PET-OMat-S (machine-learned potential) gives C$_2$NbSi (P3m1) an E$_{form}$ of 0.11 eV/atom.
SevenNet-l3i5 (machine-learned potential) predicts that Ni$_5$PSn (P4/mmm) has an average volume per atom of 12.5 Å^3/atom.
PBE0@PBE predicts that WZ aluminum arsenide has a computed smallest direct gap of 3.142 eV. Experiment gives AlAs (F-43m) a smallest direct gap of 3.02 eV (at room temperature).
MACE-MPA-0 (machine-learned potential) predicts that Ni$_5$Pd (C2/m) has an E$_{form}$ of 0.03 eV/atom.
GFN1-xTB (tight binding) gives SnTi$_8$ (I4/mmm) an average volume per atom of 18.1 Å^3/atom.
DFT-HSE06 predicts that LaO$_6$Sr$_2$Ta (R$\bar{3}$) has a computed band gap of 5.19 eV.
DFT-r2SCAN gives CoGe$_2$Ni$_7$Si$_2$ (Pm) (at 10 GPa) an average volume per atom of 10.6 Å^3/atom.
DFT-r2SCAN gives A15 AuV$_3$ (+2% uniaxial strain along [110]) a computed band gap of 0.00 eV. Experimentally, unstrained AuV3 (A15, Pm-3n) has a band gap of 0 eV (a metal, no gap).
r2SCAN+D3(BJ) predicts that LiO$_2$Sb (P4/nmm) has a harmonic mean of the directional hole effective masses of 0.612 m0 and a median ħω of optical transitions of 4.567 eV.
DFT-PBEsol gives Ga$_5$HfMn$_2$ (I4/mmm) (spins alternating (110) planes) a near-Fermi-level density of states (DOS, window half-width ≈ 0.4 eV) of 0.585 states/eV per atom, a maximum spin magnetic moment on a single atom of 2.231 Bohr magnetons and a total energy relative to the ferromagnetically initialized calculation of 166.1 meV per Mn atom.
DFT-r2SCAN gives AgAsNa$_2$S$_3$Se (Cm) an electron effective mass of 0.56 m0.
DFT-r2SCAN gives Be$_4$Mg$_3$STe$_6$ (R3m) a harmonic mean of the directional hole effective masses of 0.511 m0.
optPBE-vdW gives Al$_3$Ca$_3$O$_{14}$Sn$_2$V (P321) a median ħω of optical transitions of 6.295 eV.
DFT-PBEsol gives Co7Pt (Fm-3m) (+3% biaxial strain in the (001) plane) a mass per unit volume of 11.02 g/cm^3, an average distance from each atom to its closest neighbor of 2.505 angstrom, a shortest center-to-vertex distance in the Pt coordination polyhedron of 2.505 angstrom, a maximum distance from Pt to its first-shell neighbors of 2.586 angstrom and a perpendicular strain ε$_⊥$ along the (001) normal of -3.585 %.
PET-OMat-S (machine-learned potential) predicts that HfO$_4$W (P2$_1$3) has a longitudinal acoustic velocity (polycrystalline average) of 1.890 km/s, a transverse wave speed c$_T$ in a polycrystalline solid of 1.532 km/s and a Θ$_D$ (elastic) of 217.5 K.
BEEF-vdW predicts that Fe$_2$Ge$_2$U (I4/mmm) (remark: doubtful: the cell isn't fully relaxed) has an average volume per atom of 15.9 Å^3/atom.
rVV10 predicts that Co$_4$FeNi (P6/mmm) has a near-Fermi-level density of states (DOS, window half-width ≈ 0.2 eV) of 0.895 states/eV per atom, a degree of spin polarisation around E$_F$ of -64.46 %, an arithmetic mean of the Voigt and Reuss shear moduli of 72.93 GPa, an E$_{VRH}$ of 194.6 GPa, a second-order elastic constant C$_{11}$ of 339.4 GPa and a second-order elastic constant C$_{12}$ of 147.6 GPa.
PET-OMat-S (machine-learned potential) gives NiPt6In (P4/mmm) a K$_0$ of 203 GPa.
PET-MAD-S 1.6 (machine-learned potential) predicts that As$_4$CaIn$_2$Sr$_2$ (C2/m) has an arithmetic mean of the Voigt and Reuss shear moduli of 22.48 GPa, an E$_{VRH}$ of 57.24 GPa, a polycrystalline Poisson's ratio ν (Hill average) of 0.273, a longitudinal acoustic velocity (polycrystalline average) of 3.779 km/s, a transverse wave speed c$_T$ in a polycrystalline solid of 2.111 km/s and a Θ$_D$ (elastic) of 232.5 K.
PBEsol+D3(BJ) gives AsFO (P2$_1$) (started as P21) an arithmetic mean of the Voigt and Reuss shear moduli of 12.40 GPa, an E$_{VRH}$ of 31.62 GPa and a polycrystalline Poisson's ratio ν (Hill average) of 0.275.
DFT-HSE06 gives 6H-zinc sulfide (+3% uniaxial strain along [11-20], other dimensions held) a computed smallest direct gap of 3.163 eV, a harmonic mean of the directional hole effective masses of 0.444 m0, an E$_{strain}$ of 5.315 meV per atom and a uniaxial tensile stress (negative in compression) of 3.353 GPa. When unstrained ZnS (6H, P63mc) is measured, the band gap is 3.84 eV. When unstrained ZnS (phase not stated) is measured, the hole mass is 0.58 m_e.
r2SCAN+SOC predicts that ZrAg6Al (P4/mmm) has a near-Fermi-level density of states (DOS, window half-width ≈ 0.2 eV) of 0.342 states/eV per atom.
MACE-MPA-0 (machine-learned potential) gives Al$_3$Co$_3$CuIr (P4mm) a K$_0$ of 187 GPa.
DFT-r2SCAN predicts that MAX-phase CGaTa$_2$ (+2% biaxial strain in the (0001) plane) has a perpendicular strain ε$_⊥$ along the (0001) normal of -2.138 %.
PET-OMat-S (machine-learned potential) gives RhZr$_3$ (Pm$\bar{3}$n) (on the lattice of Nb3Rh) an arithmetic mean of the Voigt and Reuss shear moduli of 40.26 GPa, an E$_{VRH}$ of 113.9 GPa, a second-order elastic constant C$_{11}$ of 335.0 GPa, a second-order elastic constant C$_{12}$ of 164.9 GPa, a second-order elastic constant C$_{44}$ of 23.13 GPa and a polycrystalline Poisson's ratio ν (Hill average) of 0.414.
MACE-MPA-0 (machine-learned potential) predicts that AsPd$_2$Rh$_2$Sb (P4mm) has an average volume per atom of 17.0 Å^3/atom.
r2SCANh predicts that alpha-sodium azide has a strong-absorption onset (α = 10 μm⁻¹) of 5.955 eV, a R at 589 nm of 7.671 %, a refractive index at 589 nm of 1.766, an optical constant k at λ = 589 nm of 0.000, a refractive index at 193 nm of 3.566 and an optical constant k at λ = 193 nm of 1.057. In the lab, NaN3 (R-3m) shows a refractive index of 1.52 (along c).
DFT-PBEsol predicts that FeSbSe (P21/c) (-2.4% biaxial strain in the (001) plane) has a computed band gap of 0.61 eV.
DFT-r2SCAN gives PtNiCu2Al6 (P3m1) (+0.5% biaxial strain in the (0001) plane) a near-Fermi-level density of states (DOS, window half-width ≈ 0.2 eV) of 0.182 states/eV per atom, an E$_{strain}$ of 0.664 meV per atom and a ⟨σ$_∥$⟩ (tension positive) of 1.474 GPa.
DFT-r2SCAN gives CoRh$_5$Sc$_4$Sn$_4$ (Pm) (remark: doubtful: it includes the strain energy of another functional's geometry) an E$_{form}$ of -0.86 eV/atom.
DFT-HSE06 predicts that Si$_2$W$_3$ (P4/mbm) (+2% biaxial strain in the (001) plane, other dimensions held) has a computed band gap of 0.00 eV.
DFT-PBEsol gives Al$_5$As$_2$GaPSb$_3$ (Cm) an E$_{form}$ of -0.24 eV/atom.